First-principles data

compound  space group  theory  result  observed
orthorhombic LaCuO2Br  Cmcm  r²SCAN+rVV10  formation energy -2.2 eV atom⁻¹  -
Ba4Fe4O9  Cmm2  r²SCAN+U  net spin moment 0.0 μB per atom  -
CrVO4-type aluminum orthophosphate  -  DD-r²SCANH  DD-r2SCANH minimum direct gap minus fundamental gap 0.10 eV  -
tetragonal KFeRuO4  I-4  DFT-PBE  volume 18 Å3/atom  -
PrCo5P3  Cmcm  DFT-PBE  bulk modulus K 187 GPa  -
WO3  I23  r²SCAN+rVV10  bulk modulus K 54 GPa  WO3 (P21/c): bulk modulus = 27 GPa
monoclinic Ba4Bi2S  P21/c  DFT-PBE  volume 45 Å3/atom  -
trigonal Na2PoI6  P-31m  a fit to the RPA's screening (on r²SCAN's bands)  range-separation parameter μ 1.09 Å⁻¹  -
MnBe4Zn  F-43m  DFT-r2SCAN  formation energy -0.1 eV atom⁻¹  -
orthorhombic RbAuS  Cmcm  HSEsol  calculated energy gap 2.8 eV  -
hexagonal NiTlBi3  P63/mmc  DFT-r2SCAN  net spin moment 0.0 μB per atom  -
AcCmIn2Po4  I-4m2  DFT-r2SCAN  volume 39 Å3/atom  -
rhombohedral ZnGeF6 (zinc fluorogermanate)  R-3  DFT-r2SCAN  volume 12 Å3/atom  -
tetragonal MoOCl3 (molybdenum trichloride oxide)  P-421m  r²SCAN+rVV10  formation energy -1.4 eV atom⁻¹  MoOCl3 (phase not stated): formation enthalpy = -623.08 kJ/mol
trigonal ZnNi2O3  P-3m1  r²SCAN+U  volume 9 Å3/atom  -
monoclinic Lu2OSe2  P21/c  r²SCAN+rVV10  formation energy -2.7 eV atom⁻¹  -
β-sodium ferrite  -  a study of an altermagnet's splitting in HSE06 (with r²SCAN's k-mesh correction)  average altermagnetic spin splitting (HSE06) 0.024 eV  -
hexagonal CsZrCl3  P63/mmc  r²SCAN+rVV10  calculated density 3.88 g/cc; E_hull (compound itself excluded from the hull) 113 meV atom⁻¹; E_coh per atom 4.20 eV atom⁻¹  -
Ba2YGaTe5  Cmc21  DFT-PBE  formation energy -1.3 eV atom⁻¹  -
orthorhombic Ba2Mn3As4  Amm2  DFT-r2SCAN  volume 25 Å3/atom  -
rhombohedral Tl2Ca(CO3)2  R-3m  optB86b-vdW  volume 15 Å3/atom  -
Cs3LuCl6  P21/c  r²SCAN+rVV10  calculated density 3.59 g/cc; E_hull (compound itself excluded from the hull) 34 meV atom⁻¹; E_coh per atom 3.99 eV atom⁻¹  -
Mn2SiO5  C2/c  DFT-r2SCAN  formation energy -2.4 eV atom⁻¹  -
cubic LiBeN  F-43m  DFT-r2SCAN  volume 7 Å3/atom  LiBeN (P21/c): volume = 8.58 Å³/atom (diffraction)
tetragonal Co2Al3Si3  I-4m2  DFT-r2SCAN  formation energy -0.2 eV atom⁻¹  -
orthorhombic LaMnSi2  Cmcm  DFT-PBEsol  formation energy -0.6 eV atom⁻¹  -
rhombohedral CsNaO  R-3m  rev-vdW-DF2  formation energy -1.2 eV atom⁻¹  -
tetragonal K2AgCd3As3  P4/nmm  DFT-r2SCAN  net spin moment 0.0 μB per atom  -
cubic RhPdAl2  Fm-3m  DFT-r2SCAN  volume 14 Å3/atom  -
triclinic MnReO4  P-1  r²SCAN+U  calculated density 7.50 g/cc  -
tetragonal LaSmSb  P4/nmm  PBEsol with Hubbard-I f levels  calculated Eg in the Hubbard-I limit (zero or 4f-level-limited) 0.0 eV  -
tetragonal Cs2CaF4  I4/mmm  DFT-PBE  calculated minimum direct energy gap 6.20 eV  -